{"compound": "SmMn2Ge2", "space_group": "I4/mmm, No. 139", "lab value": "saturation moment per atom = 0.68 μB (powder, 1.5 K, magnetisation to 7 T)", "method": "HSE06", "magnetic moment [μB/atom]": 2.75}
{"compound": "InGaZnO4", "space_group": "R3m", "system": "+0.5% biaxial strain in the (10-10) plane", "lab value": "unstrained InGaZnO4 (R-3m): band gap = 3.5 eV (single crystal)", "method": "r²SCAN", "calculated band gap [eV]": 1.68}
{"compound": "Y8Te3", "space_group": "R-3m, No. 166", "method": "r²SCAN", "density of states within about 0.4 eV of the Fermi level [states/eV per atom]": 1.077}
{"compound": "C3H5NTe2", "space_group": "P-1, No. 2", "system": "P = 4 GPa", "method": "r²SCAN", "calculated smallest direct gap [eV]": 1.465}
{"compound": "Na2RbAsF6", "space_group": "Fm-3m", "method": "evGW@r²SCAN", "onset of strong absorption (10 per μm) [eV]": 6.566, "reflectance at 589 nm [%]": 2.762, "refractive index at 589 nm": 1.399, "extinction coefficient at 589 nm": 0.000, "refractive index at 193 nm": 1.690, "extinction coefficient at 193 nm": 0.033}
{"compound": "Nb6MoRu", "space_group": "I4/mmm, No. 139", "system": "applied [110]–[001] shear of +1.2%", "method": "r²SCAN", "mean distance to the nearest neighbour [Å]": 2.779, "shortest distance from Mo to its first shell of neighbours [Å]": 2.768, "longest distance from Mo to its first shell of neighbours [Å]": 2.791}
{"compound": "La2SnBr2", "space_group": "P-3m1, No. 164", "method": "r²SCAN+D3(BJ)", "formation energy [eV/atom]": -1.79}
{"compound": "MgZn5S6", "space_group": "C222, No. 21", "system": "ε_[001] = -3%, uniaxial", "method": "WC", "hole mass (harmonic mean over directions) [m_e]": 0.416, "median energy of the optical transitions [eV]": 6.093}
{"compound": "FeGaO3", "space_group": "P63/mmc, No. 194", "system": "up-down-up-down spin configuration", "lab value": "FeGaO3 (Pna21): ordered moment = 4.5 μB (for Fe, Fe2 site)", "method": "LDA+U", "largest spin moment on one atom [μB]": 4.284, "energy relative to the parallel start [meV per Fe atom]": -1.914}
{"compound": "BiSbO2Se", "space_group": "Cmmm, No. 65", "system": "(001)-plane biaxial strain: -1.5%", "method": "r²SCAN", "volume [Å³/atom]": 17.5}
{"compound": "Na2Bi2O2SSe", "space_group": "P4mm, No. 99", "method": "HSE06+D3", "density [g/cm³]": 6.745, "mean distance to the nearest neighbour [Å]": 2.519, "lattice constant a [Å]": 3.997, "lattice constant c [Å]": 9.351, "mean distance from the Na site to its 8 nearest neighbours [Å]": 2.783}
{"compound": "Cd6SSeTe4", "space_group": "P3m1, No. 156", "method": "PBEsol", "formation energy [eV/atom]": -0.42}
{"compound": "C2H7N3S2", "space_group": "P-1, No. 2", "system": "P = 3 GPa", "method": "rVV10", "volume [Å³/atom]": 8.8}
{"compound": "TaW7", "space_group": "P4/mmm, No. 123", "method": "MS-PBEl", "density of states within about 0.2 eV of the Fermi level [states/eV per atom]": 0.345}
{"compound": "CrNi3", "space_group": "Pmmn", "method": "PET-OMat-S (machine-learned potential)", "lowest optical phonon at the zone centre (negative if imaginary) [cm⁻¹]": 141.9}
{"compound": "Sc2Ni4AlSi3", "space_group": "P-4m2, No. 115", "method": "r²SCAN", "volume [Å³/atom]": 13.9}